Simulation summary

crystal; symmetry; theory; volume [Å³/atom]; lab value
Bi2SnBa2; Imm2; PBE; 38.9; -
TlSbO3; P-31c; r²SCAN; 18.3; TlSbO3 (P6322): volume = 17.40 Å³/atom (diffraction)